{"compound": "YCo2Si2", "space_group": "I4/mmm, #139", "system": "under 10 GPa", "method": "r2SCAN+rVV10", "density of states N(E) averaged over approximately E_F ± 0.2 eV [states/eV per atom]": 0.435}
{"compound": "ZrMoSnS6", "space_group": "P3m1", "method": "optPBE-vdW", "density of states N(E) averaged over approximately E_F ± 0.2 eV [states/eV per atom]": 0.234}
{"compound": "Cd3PbSe4", "space_group": "Pm-3m, #221", "system": "constrained to the Cd3PbS4 lattice", "method": "DFT-PBEsol", "density of states N(E) averaged over approximately E_F ± 0.2 eV [states/eV per atom]": 0.138, "shear modulus (VRH average) [GPa]": 36.24, "Hill-averaged Young's modulus [GPa]": 97.94, "C11 [GPa]": 211.4, "C12 [GPa]": 58.71, "C44 [GPa]": 20.87}
{"compound": "VSe2", "space_group": "P4_2/mnm, #136", "method": "DFT (LDA)", "density of states N(E) averaged over approximately E_F ± 0.2 eV [states/eV per atom]": 0.921, "maximum atom-resolved spin moment [μB]": 0.000}
{"compound": "CoPd5", "space_group": "Cmmm, #65", "method": "r2SCAN-L", "remark": "doubtful: the cells may be in different spin or electronic states, so their differences needn't come from the stated change", "density of states N(E) averaged over approximately E_F ± 0.2 eV [states/eV per atom]": 1.161, "electron spin polarization in an energy window around E_F [%]": -43.99, "maximum atom-resolved spin moment [μB]": 2.190}
{"compound": "Hf3AuN", "space_group": "Pm-3m", "system": "+2% biaxial strain in the (110) plane, other dimensions held", "method": "DFT-PBEsol", "density of states N(E) averaged over approximately E_F ± 0.2 eV [states/eV per atom]": 0.541, "strain energy [meV per atom]": 16.68, "half-trace of the in-plane stress tensor (compression negative) [GPa]": 7.897}
{"compound": "W3Au", "space_group": "Pm-3n, #223", "method": "DFT-PBEsol", "density of states N(E) averaged over approximately E_F ± 0.2 eV [states/eV per atom]": 0.691}
{"compound": "CsCl-type TiAu", "system": "under 5 GPa", "method": "DFT-HSE06", "density of states N(E) averaged over approximately E_F ± 0.2 eV [states/eV per atom]": 0.477, "electron spin polarization in an energy window around E_F [%]": 13.74, "maximum atom-resolved spin moment [μB]": 0.974, "observed": "TiAu (orthorhombic Pmma) at ambient pressure: ordered moment 0.15 μB (for Ti, neutron diffraction)"}
{"compound": "orthorhombic IrSi", "system": "biaxially strained by +1% in the (001) plane", "method": "WC", "density of states N(E) averaged over approximately E_F ± 0.2 eV [states/eV per atom]": 0.473}
{"compound": "HfZr4N5", "space_group": "I4/mmm, #139", "system": "biaxially strained by +1.2% in the (001) plane", "method": "AM05", "density of states N(E) averaged over approximately E_F ± 0.2 eV [states/eV per atom]": 0.339}
{"compound": "Ti2S3", "space_group": "R-3", "system": "+1.5% uniaxial strain along [11-20]", "method": "DFT-r2SCAN", "density of states N(E) averaged over approximately E_F ± 0.2 eV [states/eV per atom]": 0.603, "strain energy [meV per atom]": 1.729, "uniaxial stress (tension positive) [GPa]": 2.030}
{"compound": "Nb2V3Fe", "space_group": "R-3m", "method": "revTPSS", "density of states N(E) averaged over approximately E_F ± 0.2 eV [states/eV per atom]": 0.924}